Calculated properties

Crystal  Space group  Case  Theory  Remark  Theoretical band gap [eV]  experiment
YVB4  #191  -  HSE06  -  0.00  -
Cd3ZnS4  I-42m  -  PBEsol  -  1.19  -
NbCu2  P6/mmm  on the lattice of NbAu2  HISS+SOC  -  0.00  -
AgCuF6  #148  +2.4% (11-20) biaxial strain, out-of-plane dimension fixed  r2SCAN  doubtful: two programs disagree under PBEsol  0.92  -
ZrPtPdZn  #44  -  PBEsol+SOC  -  0.00  -
3R-MoSe2  -  -3% [11-20] uniaxial strain  HSE06+D3  -  1.51  MoSe2 (3-layer polytype, R3m): optical gap = 1.4 eV (nanostructure, 2 layers, 4 K, photoluminescence)
SnBiO2I  #107  -  rev-vdW-DF2  -  1.38  -
ordered Sn0.125Si0.875  #8  (001) in-plane biaxial strain of +1.6%  GW (G₀W₀@HSE06)  -  0.88  -
NiAs-type MgSe  -  -  HSE12  -  3.66  MgSe (zincblende, F-43m): band gap = 4.0 eV
NbNi4  I4/m  on the lattice of NbPt4  HSE06  -  0.00  -
BiAs3S2Te4  #160  in the unit cell of BiSb3S2Te4  HISS  -  0.71  -
TiSi2C3  #119  +0.75% [001] uniaxial strain  PBEsol  -  0.76  -
Ag2HfBr6  #162  -  DD-r²SCANH  -  4.43  -
Pt5Zn  P4/mmm  -  r2SCAN  -  0.00  -
Pb2Cd2SSe3  Pm  +3.6% shear strain between [001] and [010]  r2SCAN  -  0.71  -
LiAuS  #67  -  HSE06  -  2.12  -
BiSbSeTe2  #10  -  PBEsol0  -  1.03  -
IrPd2NiGe2  P-4m2  -  AM05  -  0.00  -
ordered BeS0.5Se0.5  #122  P = 12 GPa  HISS  -  3.88  -
ordered InAs0.25Sb0.75  #25  (001) in-plane biaxial strain of -1%  r2SCAN  -  0.00  -
MgRhCu2  #139  -  PBEsol  -  0.00  -
ordered Hf0.5Zr0.5C  #59  -  HSE06  -  0.00  -
KBaSb  #216  -  DD-r²SCANH  -  2.21  -
MgLu3O  Pm-3m  on the lattice of MgLa3O  r2SCAN  -  0.00  -